Ge2Sn2STe3 (space group P4/mmm)
functional: vdW-DF2
volume per atom: 32.1 Å³ per atom

ZrCo5 (space group F-43m)
functional: mBEEF
volume per atom: 12.6 Å³ per atom

Al5CoPd3Pt (space group Pmm2)
functional: HSE06
remark: doubtful
volume per atom: 13.9 Å³ per atom

YAlCl6 (space group C2)
functional: r2SCAN+D3(BJ)
volume per atom: 25.8 Å³ per atom

V5W2Cr (space group I4/mmm), at 12 GPa
functional: SevenNet-0 (machine-learned potential)
volume per atom: 13.1 Å³ per atom

Hf3PtSe8 (space group P1), -2% biaxial strain in the (001) plane
functional: r2SCAN+D3(BJ)
volume per atom: 23.6 Å³ per atom

InPbTe2 (space group P4/mmm)
functional: mBEEF
volume per atom: 32.4 Å³ per atom

ZrWCSi (space group R3m)
functional: MACE-MPA-0 (machine-learned potential)
volume per atom: 14.2 Å³ per atom

CrFe2Ni9 (space group P4/mmm)
functional: SevenNet-l3i5 (machine-learned potential)
volume per atom: 11.1 Å³ per atom

Hf4NiPd7Pb4 (space group P-43m)
functional: r2SCAN
volume per atom: 18.1 Å³ per atom

TaNi6Si (space group P4/mmm)
functional: PBEsol
volume per atom: 11.2 Å³ per atom

Zr3Ir (space group Pm-3n)
functional: SOGGA
volume per atom: 19.0 Å³ per atom
expt.: Zr3Ir (I-42m): volume 20.59 Å³/atom (diffraction)

P2S3 (space group Pnma)
functional: rev-vdW-DF2
volume per atom: 20.0 Å³ per atom

TiZn2Al5 (space group C2/m), +2% biaxial strain in the (010) plane
functional: MACE-MPA-0 (machine-learned potential)
remark: doubtful
volume per atom: 15.7 Å³ per atom

chalcopyrite CdSnAs2 (space group I-42d), -1.5% biaxial strain in the (110) plane
functional: PET-OMat-S (machine-learned potential)
volume per atom: 29.1 Å³ per atom

Be4OsGe (space group F-43m)
functional: MACE-MPA-0 (machine-learned potential)
volume per atom: 9.6 Å³ per atom

Hf4TaN4 (space group I4/m)
functional: HISS
volume per atom: 12.4 Å³ per atom

TiReSTe3 (space group P3m1)
functional: r2SCAN+rVV10
volume per atom: 25.1 Å³ per atom

Mg4Pd2GaAl (space group P-62m)
functional: r2SCAN
volume per atom: 17.9 Å³ per atom

Nb2TaVSn4Sb4 (space group I4mm)
functional: PBEsol
volume per atom: 21.0 Å³ per atom

BiSb3S2Se2Te2 (space group Cm)
functional: r2SCAN+D3(BJ)
volume per atom: 28.6 Å³ per atom

ordered Al0.5Ga0.5S (space group Cm)
functional: r2SCAN+D3(BJ)
volume per atom: 21.7 Å³ per atom

Ge3SnSe2Te2 (space group P4mm), -1.6% uniaxial strain along [110]
functional: HSE06
volume per atom: 25.8 Å³ per atom

Al6AsN5 (space group P31m)
functional: LDA
volume per atom: 11.7 Å³ per atom

AlB4N3As2 (space group R3m)
functional: PET-MAD-S 1.6 (machine-learned potential)
volume per atom: 10.0 Å³ per atom

ordered AlAs0.8Sb0.2 (space group Imm2), +2.4% biaxial strain in the (001) plane
functional: r2SCAN
volume per atom: 24.7 Å³ per atom

C8H5ClN4 (space group P-1), at 4.5 GPa
functional: MACE-MPA-0+D3(BJ) (machine-learned potential)
volume per atom: 9.6 Å³ per atom
expt.: C8H5ClN4 (P-1) at ambient pressure: volume 11.48 Å³/atom (187 K, diffraction)

CrCo3 (space group P63/mmc)
functional: MACE-MPA-0 (machine-learned potential)
volume per atom: 10.7 Å³ per atom

Mn4CoGa (space group C2/m)
functional: PBEsol
remark: doubtful
volume per atom: 11.2 Å³ per atom

ZnAl2SiN4 (space group I-42m)
functional: LDA
volume per atom: 10.1 Å³ per atom

Co2Ag3Al3 (space group P4/mmm), at 2.5 GPa
functional: LDA
volume per atom: 13.3 Å³ per atom

Pb2HgZnSe4 (space group Pm)
functional: PBEsol
volume per atom: 30.6 Å³ per atom